DFT results

MgCu2In2S5 (space group Cm, No. 8), (010)-plane biaxial strain: +4.5%; hybrid DFT (HSE06); mean atomic volume 23.1 Å3/atom
BiGaO3 (space group Cm, No. 8), (001)-plane biaxial strain: +2%; hybrid DFT (HSE06); mean atomic volume 13.5 Å3/atom
CaAgAs (space group I4/mmm), on the lattice of CaLiAs; DFT (r2SCAN); minimum optical phonon frequency ω_min at the Γ point (imaginary modes negative) 72.91 cm-1
MgLa2SnO6 (space group R-3), +1.6% uniaxial strain along [0001]; DFT (PBEsol); strain-induced change in total energy 1.986 meV per atom; σ (uniaxial, tension positive) 3.087 GPa
monoclinic Cu2SiS3, +2.4% [001] uniaxial strain; DFT (PBEsol); mean atomic volume 17.2 Å3/atom
SrCu2SiSe4 (space group I-42m, No. 121); DFT (r2SCAN); orientationally averaged effective hole mass (harmonic average) 0.601 m_e
HfTaV2Ge2 (space group P4mm); DFT (PBEsol); mean atomic volume 15.4 Å3/atom
CaInVF6 (space group P312, No. 149), -0.75% [0001] uniaxial strain; DFT (r2SCAN); calculated electronic band gap 1.04 eV
ZrTiBr8 (space group P2, No. 3); MACE-MPA-0+D3(BJ) (machine-learned potential); formation energy from the elements -1.58 eV per atom
Ti3Cu (space group Immm); PET-OMat-S (machine-learned potential); bulk modulus 106 GPa
Ca2SSe (space group R-3m, No. 166); DFT (r2SCAN); theoretical density 3.215 g/cm^3; average nearest-neighbour interatomic distance 2.895 angstrom; cell parameter a 4.117 angstrom; lattice constant c 20.19 angstrom; mean distance d_avg of the 6 nearest atoms from the Ca site 2.912 angstrom
wurtzite MgTe, (0001)-plane biaxial strain: +1.5%; PBEsol+D3(BJ); mean atomic volume 32.6 Å3/atom; vs measured: unstrained MgTe (P63mc): volume = 33.00 Å³/atom (diffraction)
cristobalite-like BPO4, under an applied pressure of 12 GPa; HSE03; calculated electronic band gap 9.89 eV
MoAl2 (space group P4/mmm, No. 123); DFT (PBEsol); mean atomic volume 18.7 Å3/atom
BAl2P3 (space group Immm); hybrid DFT (HSE06); mean atomic volume 14.0 Å3/atom
ScInAl2N4 (space group P2/m, No. 10); MACE-MPA-0+D3(BJ) (machine-learned potential); mean atomic volume 10.1 Å3/atom